DFT results

Pb2CdTeO6 [R-3] | HSE | magnetic moment per atom: 0.0 μ_B/atom
gahnite (zinc aluminate) | HSE | calculated Eg (direct): 5.98 eV | density: 4.62 g/cm3 | formation energy with respect to competing phases: -70 meV/atom [observed: density 4.6 g/cm³ (gahnite, single crystal)]
Ag2CdGeS4 [Pmn21] | HSE | calculated band gap: 1.8 eV [observed: Ag2CdGeS4 (Pna21): band gap 2.32 eV (UV/vis/NIR diffuse reflectance)]
NbBr2F2 [I4/mmm] | rev-vdW-DF2 | formation enthalpy: -1.9 eV atom⁻¹
SiI2 [Pnma] | r²SCAN | calculated Kane energy EP of the lowest direct interband transition: 0.51 eV
Li2SiS3 [Cmc21] | r²SCAN | magnetic moment per atom: 0.0 μ_B/atom
sodium potassium fluorosilicate (KNaSiF6) [P312] | r2SCAN, of the electrons alone, at long wavelengths | refractive index n: 1.313 | double refraction: 0.006
Na2ThF6 [P321] | r2SCAN+rVV10 | low-frequency dielectric constant: 14
Cu2CoRhO4 [C2/m] | GGA-PBEsol | high-frequency dielectric constant: 14.57 | frequency of the lowest-lying optic mode at the zone centre: 103 cm-1 | maximum phonon frequency ω_max at Γ (with NAC): 698 cm-1 | average polar-mode frequency ⟨ω⟩: 573 cm-1
NaAsP2Se6 [R3] | r²SCAN | formation enthalpy: -0.4 eV atom⁻¹
ZnCrO4 [Cmcm] | r²SCAN | density: 4.21 g/cm3 | formation energy with respect to competing phases: -51 meV/atom | E_coh: 4.49 eV atom⁻¹
W2O3Cl6 [Cmm2] | r2SCAN+D4 with independent particles and HSE06's gap | polarization-dependent absorption edge shift: 0.85 eV
Li7PbSi2 [Cmmm] | GGA-PBEsol | density: 3.33 g/cm3 | electronic density of states at the Fermi level N(EF): 0.20 per eV per atom
K5Li4Au [P-3m1] | r²SCAN | formation enthalpy: -0.1 eV atom⁻¹
BaRh2Ge2 [I4/mmm] | GGA-PBE | mean atomic volume: 22 A^3/atom
disodium tetrachloropalladate (Na2PdCl4) [P4/mmm] | r2SCAN+rVV10 | magnetic moment per atom: 0.0 μ_B/atom
zinc hexathiohypodiphosphate (Zn2P2S6) [C2/m] | r2SCAN+rVV10 | mean atomic volume: 20 A^3/atom
Ti2Nb [P-3m1] | r²SCAN | maximum local magnetic moment: 0.64 μB | net magnetization: 0.00 T | magnitude of the spin polarization at the Fermi level: 0.0 % | lowest energy among non-FM spin configurations, referenced to FM: -6 meV per magnetic atom
strontium diazide (Sr(N3)2) [Fddd] | r²SCAN | density: 2.73 g/cm3 | formation energy with respect to competing phases: 44 meV/atom | E_coh: 4.59 eV atom⁻¹ [observed: density 2.73 g/cm³]
CoNiP [F-43m] | r²SCAN | magnetic moment per atom: 0.0 μ_B/atom
LiAlH [P4/mmm] | r2SCAN+rVV10, from the Fermi surface | average plasma frequency ωp: 6.31 eV
BaSr4CaO6 [C2/m] | HSE | calculated band gap: 4.4 eV
alpha-palladous chloride | r2SCAN+rVV10 | mean atomic volume: 24 A^3/atom [observed: volume 23.33 Å³/atom (diffraction)]
BaSmCuFeO5 [P4mm] | r²SCAN | formation enthalpy: -2.4 eV atom⁻¹
Nb2AlB3 [P6/mmm], wavelength: 633, thickness: 10 | r2SCAN, from the optical spectrum | Drude plasma frequency: 5.67 eV
lithium iodide (LiI) [Fm-3m] | r2SCAN+rVV10 | pressure coefficient of the mean refractive index: 27.51 10⁻³ per GPa | maximum stress-optic coefficient: 6.47 per TPa | max. AOFM for longitudinal acoustic waves: 14.6 10⁻¹⁵ s³/kg
BaSrBe4N4 [P4/m] | r²SCAN | formation enthalpy: -1.2 eV atom⁻¹
RbY2AuTe4 [Cmcm] | HSE | calculated Eg (direct): 1.55 eV
ScGeSi [Cmcm] | r2SCAN, for the best-conducting or the mean polarisation | first plasmon energy Ep (best-conducting or mean polarisation): 16.83 eV
argentic oxide (AgO) [P4/mbm] | r²SCAN | calculated band gap: 0.0 eV [observed: AgO (P21/c): band gap 1.1 eV (upper end of a quoted experimental range)]
Ruddlesden–Popper antiperovskite Li7O2Br3 | r2SCAN+rVV10 | ⁷Li quadrupolar coupling constant: 0.585 MHz
KSrH3 [R3c] | r²SCAN | density: 2.06 g/cm3 | formation energy with respect to competing phases: 77 meV/atom | E_coh: 2.37 eV atom⁻¹